- KNaTaNbO6 (R3m): PBE (remark: doubtful) m$_{h}$* (harmonic average over directions) 1.557 m_e
- Cs$_{4}$Au$_{7}$Sn$_{2}$ (R-3m): r2SCAN length of lattice vector a 6.931 angstrom, lattice parameter c 29.68 angstrom; vs measured: a = 6.844, c = 29.233 Å (structure determination)
- SiAl$_{2}$ (P-3m1), (10-10) surface, 12.3 Å thick layer: LDA (VWN) electronic density of states near the Fermi level (within about 0.2 eV) 0.479 states/eV per atom
- PdNi$_{2}$ (Immm), (010) surface, 3.5 Å thick layer: PBEsol mean nearest-neighbor separation 2.415 angstrom, geometric slab thickness excluding atomic radii 2.015 angstrom, shortest interatomic distance 2.370 angstrom